DFT results

Calculations on YNbB4 (Immm) with DFT (r2SCAN) yield a volume of 10 Å^3/atom.

With DFT (r2SCAN), we obtain for orthorhombic SrCaInN (Cmcm) a volume of 24 Å^3/atom.

With DFT (r2SCAN), we obtain for orthorhombic CaRhAu (Imma) a volume of 19 Å^3/atom.

Calculations on rhombohedral La₂Rh (R3̄m) with DFT (r2SCAN) yield a volume of 32 Å^3/atom.

Calculations on NiAs-type iron mononitride with DFT (r2SCAN) yield a volume of 9 Å^3/atom. Experimentally, FeN (P63/mmc) has a volume of 7.29 Å³/atom (diffraction).

Calculations on trigonal ordered Cs₁.₅K₀.₅TlH₃ (P3̄m1) with r2SCAN+rVV10 yield a volume of 25 Å^3/atom.

Calculations on trigonal Ba₃YSb₂O₉ (P3̄m1) with DFT (r2SCAN) yield a volume of 15 Å^3/atom.

Calculations on monoclinic Eu₂(CO₃)₃ (C2) with DFT (r2SCAN) yield a volume of 14 Å^3/atom.

With DFT (r2SCAN), we obtain for tetragonal LaAu₄Ga₄ (P4₂/nmc) a volume of 20 Å^3/atom.

With r2SCAN+rVV10, we obtain for triclinic C₁₂H₁₆Cl₂N₄O₅ (P1̄) a volume of 10 Å^3/atom. Experimentally, C12H16Cl2N4O5 (P-1) has a volume of 9.92 Å³/atom (180 K, diffraction).

With DFT (r2SCAN), we obtain for rhombohedral CaPd₄Zn₂In (R3̄m) a volume of 16 Å^3/atom.

With r2SCAN+U+rVV10, we obtain for triclinic CsAg₂MoBr₈ (P1̄) a volume of 32 Å^3/atom.

With DFT (r2SCAN), we obtain for monoclinic Rh₂SnSb (P2₁/m) a volume of 19 Å^3/atom.

With DFT (r2SCAN), we obtain for orthorhombic Nd₂Co₃Ga₉ (Cmcm) a volume of 16 Å^3/atom.

With DFT (r2SCAN), we obtain for cubic MnPdCuGa (F4̄3m) a volume of 14 Å^3/atom.

Calculations on Li4V2OF7 (Cm) with r2SCAN+U yield a volume of 10 Å^3/atom.

With DFT (r2SCAN), we obtain for tetragonal TiMnRuGe (I4̄m2) a volume of 14 Å^3/atom.

Calculations on cubic YbB₁₂ (ytterbium dodecaboride) (Fm3̄m) with DFT (r2SCAN) yield a volume of 8 Å^3/atom. When it is measured, the volume is 7.99 Å³/atom (200 K, diffraction).

Calculations on rhombohedral V₃MnRu₄ (R3̄m) with DFT (r2SCAN) yield a volume of 13 Å^3/atom.

With DFT (r2SCAN), we obtain for monoclinic Ba₂AgZn₃ (Cm) a volume of 26 Å^3/atom.

Calculations on orthorhombic NbBeSi (Pnma) with DFT (r2SCAN) yield a volume of 13 Å^3/atom.

Calculations on tetragonal LaNiPdSbAs (P4/nmm) with DFT (r2SCAN) yield a volume of 20 Å^3/atom.

With DFT (r2SCAN), we obtain for BaGaNpO6 (P312) a volume of 16 Å^3/atom.

Calculations on monoclinic CrMo₂Se₄S₂ (Pc) with r2SCAN+rVV10 yield a volume of 19 Å^3/atom.